Simulation summary

* FeSi-type RuSi: TPSS computed smallest direct gap 0.355 eV [experiment: band gap 0.31 eV (activated resistivity)]
* TiCs$_{2}$Br$_{4}$Cl$_{2}$ (I4/mmm, #139), on the lattice of Rb2TiBr4Cl2: HSE12s computed smallest direct gap 2.852 eV
* CaGeTe$_{2}$ (R$\bar{3}$m, #166), at 2 GPa: mBJ computed smallest direct gap 1.674 eV
* La2GaSbTe6 (Cm), on the lattice of La2InSbTe6: r²SCAN+D3(BJ)-ATM computed smallest direct gap 0.687 eV
* Ba$_{4}$PCl$_{5}$ (Immm, #71): DFT-r2SCAN computed smallest direct gap 1.966 eV
* Au$_{2}$BrI (P$\bar{4}$2$_{1}$m, #113), +0.5% uniaxial strain along [110]: evGW0@r²SCAN computed smallest direct gap 2.741 eV
* GaScBaTe$_{4}$ (P$\bar{4}$2m, #111): DFT-r2SCAN computed smallest direct gap 2.066 eV
* AlZnAsSe (R3m, #160): GW (G0W0@HSE06) computed smallest direct gap 2.901 eV
* CaF2 (P-62m): GLLB-SC computed smallest direct gap 12.76 eV [experiment: CaF2 (Fm-3m): smallest direct gap 12.1 eV (far-UV reflectance)]
* GaNbF$_{6}$ (P312, #149), +0.8% biaxial strain in the (0001) plane: DFT-HSE06 computed smallest direct gap 4.299 eV
* Ga$_{5}$P$_{2}$As$_{3}$ (R3m, #160): PBE0+SOC computed smallest direct gap 2.317 eV [experiment: GaAs0.6P0.4 (alloy, F-43m): band gap 1.91 eV (300 K)]
* TiSiC$_{2}$ (P$\bar{4}$m2, #115), -0.5% uniaxial strain along [110]: TASK computed smallest direct gap 1.253 eV
* TaAu$_{3}$Te$_{4}$ (P$\bar{4}$3m, #215): GW (G0W0@r²SCAN) computed smallest direct gap 1.928 eV
* Ga$_{3}$InP$_{4}$ (P3m1, #156): DFT (LDA) computed smallest direct gap 0.839 eV
* AlGa$_{3}$P$_{2}$Sb$_{2}$ (Amm2, #38), on the lattice of Ga3AlP2As2: r²SCAN0 computed smallest direct gap 1.841 eV
* HfSnS4 (P3m1): PBE0-1/3 computed smallest direct gap 3.871 eV
* NaKTeBr$_{6}$ (P312, #149), +1% uniaxial strain along [11-20], other dimensions held: DFT-HSE06 computed smallest direct gap 3.318 eV
* Cd2Zn4SeS5 (P1), +3% uniaxial strain along [001], other dimensions held: DFT-HSE06 computed smallest direct gap 2.475 eV
* TlHF$_{2}$ (R$\bar{3}$m, #166), +1% uniaxial strain along [0001]: DFT-HSE06 computed smallest direct gap 5.647 eV
* zircon-type VScO$_{4}$: PBEsol+U computed smallest direct gap 2.930 eV [experiment: optical gap 3.49 eV (77 K, lowest band of the luminescence excitation spectrum)]
* CsRbS2 (Imm2): DFT (LDA) computed smallest direct gap 1.728 eV
* CuKS (P$\bar{6}$m2, #187): DFT-HSE06 computed smallest direct gap 1.695 eV
* chalcopyrite GaAgTe$_{2}$: HISS computed smallest direct gap 1.637 eV [experiment: band gap 1.32 eV (chalcopyrite, direct)]
* BiOF (R$\bar{3}$m, #166), on the lattice of ErOF: r²SCAN0 computed smallest direct gap 5.426 eV [experiment: unstrained BiOF (P4/nmm): band gap 3.4 eV]